Simulation summary

compound & symmetry & system & experimental value & method & remark & result \\
\hline
HfZrVN3 & P3m1 & - & - & r²SCAN & doubtful & density of states within about 0.2 eV of the Fermi energy 0.490 states/eV per atom \\
Ag$_3$Ta & Pm$\bar{3}$m, cubic & -1.5% uniaxial strain along [111] & - & PBE & - & density of states within about 0.2 eV of the Fermi energy 1.870 states/eV per atom; stress along the uniaxial loading direction (positive for tension) -1.643 GPa \\
CaPb$_2$AsBi & P3m1, trigonal & - & - & PW91 & - & density of states within about 0.2 eV of the Fermi energy 0.338 states/eV per atom \\
Ga4NAs3 & Cmmm & at 4 GPa & - & LDA & - & density of states within about 0.2 eV of the Fermi energy 0.359 states/eV per atom \\
PdCo & R$\bar{3}$m, rhombohedral & - & PdCo (alloy, Fm-3m): ordered moment 2 μB (for Co, neutron diffuse scattering) & PBEsol & - & density of states within about 0.2 eV of the Fermi energy 1.150 states/eV per atom; mean Fermi velocity ⟨v$_F$⟩ 3.418 10⁵ m/s; DOS spin polarization near E$_F$ -74.51 %; largest local magnetic moment (spin contribution) 1.951 μ_B \\
Sn$_2$Ni$_2$CuAg$_3$ & Amm2, orthorhombic & - & - & r²SCAN & doubtful & density of states within about 0.2 eV of the Fermi energy 0.422 states/eV per atom \\
Si5C4Ge & Imm2 & -3% uniaxial strain along [010], other dimensions held & - & rev-vdW-DF2 & - & density of states within about 0.2 eV of the Fermi energy 0.069 states/eV per atom \\
InCd$_2$P & Cmcm, orthorhombic & - & - & revPBE & - & density of states within about 0.2 eV of the Fermi energy 0.240 states/eV per atom \\
NiTlCs$_2$F$_6$ & Fm$\bar{3}$m, cubic & at 10 GPa & - & PBEsol & - & density of states within about 0.2 eV of the Fermi energy 0.142 states/eV per atom; DOS spin polarization near E$_F$ 97.35 %; largest local magnetic moment (spin contribution) 1.078 μ_B \\
L12 GaNi$_3$ & - & - & - & PW91 & - & density of states within about 0.2 eV of the Fermi energy 0.861 states/eV per atom; mean Fermi velocity ⟨v$_F$⟩ 2.482 10⁵ m/s; DOS spin polarization near E$_F$ -48.04 %; largest local magnetic moment (spin contribution) 0.275 μ_B \\
MoHfS$_4$ & C2/m, monoclinic & - & - & optB88-vdW & - & density of states within about 0.2 eV of the Fermi energy 0.604 states/eV per atom \\
PbMgO$_2$I$_2$ & Pmm2, orthorhombic & - & - & LDA & - & density of states within about 0.2 eV of the Fermi energy 0.474 states/eV per atom \\
hcp iridium & P6$_3$/mmc, hexagonal & - & - & LAK & - & density of states within about 0.2 eV of the Fermi energy 1.161 states/eV per atom; mean Fermi velocity ⟨v$_F$⟩ 5.404 10⁵ m/s \\
ordered HgS$_{0.5}$Te$_{0.5}$ & P4/mmm, tetragonal & at 3 GPa & - & PBE & - & density of states within about 0.2 eV of the Fermi energy 0.426 states/eV per atom; mean Fermi velocity ⟨v$_F$⟩ 7.193 10⁵ m/s \\
ZnLi & Pm$\bar{3}$m, cubic & - & - & PBE+D3(BJ) & - & density of states within about 0.2 eV of the Fermi energy 0.302 states/eV per atom; mean Fermi velocity ⟨v$_F$⟩ 10.80 10⁵ m/s \\
Mo$_3$N$_2$ & R$\bar{3}$m, rhombohedral & - & - & PBEsol & - & density of states within about 0.2 eV of the Fermi energy 0.723 states/eV per atom \\